First-principles data

Within CHGNet 0.3.0+D3(BJ) (machine-learned potential), 1T-SnSe2 (P-3m1) (remark: doubtful: it relaxed to a cell whose proportions differ from the given one's by over 8%; without LO-TO splitting) is found to have a highest optical phonon frequency at Γ of 171 cm^-1.
Within HSE06, monoclinic Ca$_2$MgN$_2$ (#12) (remark: without LO-TO splitting) is found to have a highest optical phonon frequency at Γ of 576 cm^-1.
Within rVV10, triclinic Sc$_2$BrCl$_5$ (#1) is found to have a bulk elastic modulus of 17 GPa.
Within PET-OMat-S (machine-learned potential), monoclinic Sr$_2$Ag$_3$In (#8) is found to have an average volume per atom of 27 Å^3/atom.
Within PBEsol, tetragonal BeCd$_2$ZnTe$_4$ (#82) is found to have an average volume per atom of 29 Å^3/atom.
cubic Nb$_3$Rh (#223) (-2% equibiaxial strain in (111)) was studied in r2SCAN, where its lattice constant a equals 5.118 Å, its theoretical density equals 9.463 g/cc, its average nearest-neighbour interatomic distance equals 2.626 Å, its shortest Rh–neighbor distance in the first coordination shell equals 2.825 Å, its largest Rh–ligand distance in the first coordination shell equals 2.897 Å and its strain along the (111) plane normal equals 2.227 %. Measurements on unstrained Nb3Rh (Pm-3n) find a = 5.132 Å.
BaCu3Si (R3m) was studied in r²SCAN+SOC, where its DOS within ~0.2 eV of E$_F$ equals 0.286 states/eV per atom.
monoclinic Rb$_2$ZrCl$_2$Br$_4$ (#12) ([010] axis strained uniaxially by -2%) was studied in r2SCAN, where its strain energy per atom equals 1.168 meV/atom and its σ$_{uniaxial}$ (tensile > 0) equals -0.592 GPa.